## tetragonal zircon BiVO4 (I4_1/amd), pressure: 9 GPa
DFT (PBEsol) results
relative volume change: -6.157 %

## Ru2AlO4 (Fd-3m)
DFT (PBE) results
density of electronic states g(E) within roughly 0.4 eV on either side of the Fermi level: 0.509 states/eV per atom
electron spin polarization in an energy window around E_F: -35.72 %
max. atomic spin moment m_s: 0.480 Bohr magnetons

## MgZnO2 (P3m1), +1.5% axial strain in the [11-20] direction
rigid-ion Morse (force field) results
V/N: 12 Å^3/atom

## GaS, ultrathin sheet
PBEsol+D3(BJ) results
remark: without LO-TO splitting
highest phonon wavenumber at q = 0 (without LO–TO splitting): 368 cm-1

## NbVN2 (Pmm2)
MACE-MPA-0 (machine-learned potential) results
softest optical mode frequency at q = 0 (negative if unstable): 110.6 cm-1

## PbZnTe2 (P6_3mc)
rVV10 results
softest optical mode frequency at q = 0 (negative if unstable): 17.30 cm-1

## Zn4S3Se (P3m1)
DFT (PBE) results
hole effective mass (harmonic mean over directions): 0.388 m_0

## SnS, ultrathin sheet, uniaxially strained by +3.2% along a shortest lattice vector, transverse dimensions unchanged
DFT (LDA) results
remark: doubtful: the k-points may have missed a band edge, or a crossing of bands
computed minimum direct band gap: 1.295 eV

## In5P4As (Imm2), +3% axial strain in the [010] direction
PBE0 results
computed minimum direct band gap: 1.366 eV

## Li2CaSiO4 (P3_121), +2.4% axial strain in the [0001] direction
rigid-ion Morse (force field) results
V/N: 11 Å^3/atom
experiment: unstrained Li2CaSiO4 (I-42m): volume = 10.33 Å³/atom (diffraction)

## Cu2GaVSe4 (I-4)
PET-OMat-S (machine-learned potential) results
softest optical mode frequency at q = 0 (negative if unstable): 58.15 cm-1

## V3As2Se3 (P-62m), +3% shear deformation between [0001] and [1-100]
DFT (PBEsol) results
remark: not the ground state
average nearest-neighbor distance: 2.474 angstrom
distance from vanadium to the closest atom in its first coordination shell: 2.416 angstrom
longest V bond length in the first coordination shell: 2.719 angstrom

## Fe7Ni (C2/m), (001)-plane biaxial strain: -1%
PET-OMat-S (machine-learned potential) results
V/N: 11 Å^3/atom

## HfO2 (Pca2_1), +1.6% axial strain in the [010] direction
rev-vdW-DF2 results
effective mass of electrons: 1.82 m_0

## CdNiTiTe4, ultrathin sheet, +0.5% equibiaxial in-plane strain
PET-OMat-S (machine-learned potential) results
E_strained − E_unstrained: 0.248 meV/atom
mean in-plane stress (σ_xx + σ_yy)/2 (negative in compression): 0.439 N/m

## SrNbO3 (Pnma)
revTPSS results
density of electronic states g(E) within roughly 0.4 eV on either side of the Fermi level: 0.267 states/eV per atom

## Cd2HgZnS4 (P3m1)
GW (G0W0 from PBE) results
computed minimum direct band gap: 1.206 eV

## Sr2N (R-3m), +1.6% uniaxial strain along [0001]
DFT (PBEsol) results
computed energy band gap: 0.0 eV

## CrSe2 (P6_3/mmc), (0001)-plane biaxial strain: +2%
GW (G0W0 from PBE) results
computed energy band gap: 0.7 eV
experiment: CrSe2 (1H (trigonal prismatic) monolayer, P63/mmc): band gap = 0.75 eV (monolayer, film, nanostructure, scanning tunneling spectroscopy)

## W2PtNi (Pmmm), +0.5% biaxial strain in the (001) plane
EAM (force field) results
remark: without LO-TO splitting
highest phonon wavenumber at q = 0 (without LO–TO splitting): 208 cm-1

## WSSe, ultrathin sheet, uniaxial strain of +2% parallel to the shortest primitive vector
GFN1-xTB (tight binding) results
effective mass of electrons: 0.41 m_0

## PbBrI (P3m1), (0001)-plane biaxial strain: -0.8%
r2SCANh results
computed energy band gap: 3.3 eV

## TlGaSSe (P-6m2)
PET-OMAD-S+D3(BJ) (machine-learned potential) results
elastic constant C44: 12.73 GPa
Poisson's ratio (Voigt–Reuss–Hill average): 0.274

## HgTe (P3221), +0.75% biaxial strain in the (0001) plane
PBE+D3 results
remark: without LO-TO splitting
highest phonon wavenumber at q = 0 (without LO–TO splitting): 174 cm-1
experiment: HgTe (zinc blende, F-43m): highest zone-centre phonon = 116 cm⁻¹ (film, 1.5 K, resonant Raman scattering)

## MoAg (Cmmm)
RPBE results
V/N: 17 Å^3/atom

## SbScSe2Te (R3m)
PET-OMAD-S+D3(BJ) (machine-learned potential) results
remark: without LO-TO splitting
highest phonon wavenumber at q = 0 (without LO–TO splitting): 264 cm-1

## Cu2GeO2 (C2/c)
DFT (PBEsol) results
remark: doubtful
hole effective mass (harmonic mean over directions): 1.368 m_0

## AlB5N5P (P3m1)
r2SCAN+rVV10 results
heat of formation: -0.6 eV atom⁻¹

## HfSiO4 (P-6m2)
MACE-MPA-0 (machine-learned potential) results
V/N: 23 Å^3/atom
experiment: HfSiO4 (I41/amd): volume = 10.73 Å³/atom (diffraction)

## zinc-blende GaN (F-43m), (001)-plane biaxial strain: +0.75%
DFT (PBE) results
remark: without LO-TO splitting
highest phonon wavenumber at q = 0 (without LO–TO splitting): 512 cm-1
experiment: unstrained GaN (F-43m): highest zone-centre phonon = 552 cm⁻¹

## ZrMoS4 (P2/m)
rVV10 results
V/N: 20 Å^3/atom

## alpha-CsCrCl3, non-spin-polarized
DFT (PBEsol) results
remark: doubtful: it includes the strain energy of another functional's geometry
energy relative to the FM-initialized state: 1132 meV per Cr atom